With v2-sregTM, we obtain for rhombohedral perovskite LaGaO₃ a theoretical largest spacing between adjacent energy levels near the Fermi level of 4.136 eV and a theoretical energy of the lowest unoccupied state relative to the highest occupied state of 4.136 eV. Experimentally, LaGaO3 (Pnma) has a band gap of 4.4 eV.
Calculations on InAl4P5 in I-4 with PBE0 yield a theoretical largest spacing between adjacent energy levels near the Fermi level of 3.026 eV and a theoretical energy of the lowest unoccupied state relative to the highest occupied state of 3.026 eV.